Simulation summary

Task: estimate the HSE06 result for K2CuNbSe4 (space group Fddd).
Answer: theoretical minimum vertical band gap 2.698 eV

Q: What does HSEsol give for a (11-20)-oriented KClF2 surface (space group R-3m) (film 10.8 angstroms in thickness)?
A: The theoretical minimum vertical band gap is 5.174 eV.

Task: estimate the PBEsol result for a (11-20)-oriented RbGaPH surface (space group P3m1) (film 3.9 angstroms in thickness).
Answer: theoretical minimum vertical band gap 2.096 eV

Task: estimate the HSE06 result for a (110)-oriented Ga2Al3N5 surface (space group I4/mmm) (film 8.2 angstroms in thickness).
Answer: theoretical minimum vertical band gap 3.259 eV
In the lab, Ga2Al3N5 (alloy, P63mc) shows a band gap of 5.0 eV (film, 10 K, band-edge photoluminescence peak).

Task: estimate the HSE06 result for a (010)-oriented BiGaSe3 surface (space group P2_1/m) (film 11.7 angstroms in thickness).
Answer: theoretical minimum vertical band gap 2.079 eV

Task: estimate the HSE06 result for a (110)-oriented InAlS2 surface (space group C2/m) (film 5.1 angstroms in thickness).
Answer: theoretical minimum vertical band gap 3.586 eV

Q: What does PBEsol give for a (101)-oriented Au2ZnAt4 surface (space group I-42m) (film 11.4 angstroms in thickness)?
A: The theoretical minimum vertical band gap is 1.000 eV.

Q: What does HSE12 give for a (100) film of Rb2NiSb2 (about 7 Å thick, orientation given in the ordered crystal's axes, with bismuth in place of the outermost antimony)?
A: The theoretical minimum vertical band gap is 1.557 eV.

Q: What does HSE06 give for a (11-20)-oriented MgCdZn2Te4 surface (space group R3m) (film 11.0 angstroms in thickness)?
A: The theoretical minimum vertical band gap is 2.510 eV.

Task: estimate the r²SCAN result for a (100)-oriented Pb2SnSe3 surface (space group Cmmm) (film 9.1 angstroms in thickness).
Answer: theoretical minimum vertical band gap 0.566 eV
In experiments on Pb2SnSe3 (alloy, Fm-3m), the band gap is 0.1 eV (film, doped, 2 K, infrared Landau-level magneto-spectroscopy).

Task: estimate the HSE06 result for a (10-10)-oriented Ge2Si surface (space group P-3m1) (10.3 Å layer with hydrogen surface passivation).
Answer: theoretical minimum vertical band gap 1.700 eV

Task: estimate the HSE06 result for the (010) surface of TiSiO4 (space group Cmmm) (12.6 Å film).
Answer: theoretical minimum vertical band gap 2.625 eV

Task: estimate the HISS result for a (001)-oriented dilead trioxide surface (space group P2_1/c) (film 10.8 angstroms in thickness).
Answer: theoretical minimum vertical band gap 2.456 eV

Task: estimate the HISS result for a (110)-oriented SrHN surface (space group I4mm) (film 15.9 angstroms in thickness).
Answer: theoretical minimum vertical band gap 2.329 eV

Task: estimate the TASK result for lithium metaplumbate (space group C2/c).
Answer: theoretical minimum vertical band gap 2.219 eV

Task: estimate the HSE06 result for the (110) surface of Tl2GeF6 (space group Fm-3m) (12.0 Å film).
Answer: theoretical minimum vertical band gap 6.023 eV

Task: estimate the HSEsol result for Sr2BiI (space group R-3m).
Answer: theoretical minimum vertical band gap 1.477 eV

Task: estimate the PBEsol result for a (100)-oriented CdZn4Se4Te surface (space group I-4m2) (film 4.1 angstroms in thickness).
Answer: theoretical minimum vertical band gap 1.902 eV

Q: What does r²SCAN give for a (001)-oriented FeAsSe surface (space group P2_1/c) (film 10.8 angstroms in thickness)?
A: The theoretical minimum vertical band gap is 0.225 eV.
When bulk FeAsSe (P21/c) is measured, the band gap is 0.6 eV (Arrhenius slope of resistivity).

Task: estimate the HSE06 result for a (11-20)-oriented 2H-YCuO2 surface (space group P6_3/mmc) (film 3.5 angstroms in thickness).
Answer: theoretical minimum vertical band gap 3.794 eV

Q: What does WC give for Cs3Rb2CuSb2 (space group R-3m)?
A: The theoretical minimum vertical band gap is 1.094 eV.

Task: estimate the MS-B86bl result for cadmium orthosilicate (space group Fddd).
Answer: theoretical minimum vertical band gap 2.008 eV

Q: What does HSE06 give for a (100)-oriented Cd5S2Te3 surface (space group Imm2) (film 6.6 angstroms in thickness)?
A: The theoretical minimum vertical band gap is 2.413 eV.

Q: What does HISS give for zinc molybdenum oxide (space group C2/c)?
A: The theoretical minimum vertical band gap is 4.935 eV.
As measured, ZnMoO4 (P2/c) has a band gap of 3.17 eV (powder, diffuse reflectance).

Task: estimate the GW (G0W0 from PBE) result for Gd2S3-type yttrium sesquioxide (space group Pnma).
Answer: theoretical minimum vertical band gap 4.155 eV
As measured, Y2O3 (cubic, Ia-3) has a band gap of 5.6 eV.

Task: estimate the HSE06 result for a (100)-oriented Cs2CuAuBr6 surface (space group I4/mmm) (film 7.5 angstroms in thickness).
Answer: theoretical minimum vertical band gap 2.024 eV

Task: estimate the LAK result for tellurium(IV) oxide (space group Ima2).
Answer: theoretical minimum vertical band gap 3.503 eV
As measured, TeO2 (alpha-TeO2 (paratellurite), P41212) has a smallest direct gap of 3.79 eV (powder, diffuse reflectance spectroscopy).

Task: estimate the BLYP result for a (100)-oriented tetragonal thallium monosulfide surface (space group I4/mcm) (film 11.5 angstroms in thickness).
Answer: theoretical minimum vertical band gap 1.218 eV
As measured, bulk TlS (α-NaFeO2 type, R-3m) has an optical gap of 1.0 eV (normal conditions, approximate, optical absorption).

Task: estimate the evGW0@r²SCAN result for In2TeSe (space group P-3m1).
Answer: theoretical minimum vertical band gap 1.159 eV

Task: estimate the rVV10 result for a sheet of silicon monophosphide (space group R-3m) (number of layers: 1).
Answer: theoretical minimum vertical band gap 2.414 eV
In the lab, bulk SiP (Cmc21) shows a band gap of 1.71 eV.

Q: What does PBEsol give for scheelite calcium wolframate?
A: The theoretical minimum vertical band gap is 4.036 eV.

Task: estimate the HSE06 result for a (010)-oriented RbInP surface (space group C2/m) (film 6.2 angstroms in thickness).
Answer: theoretical minimum vertical band gap 0.911 eV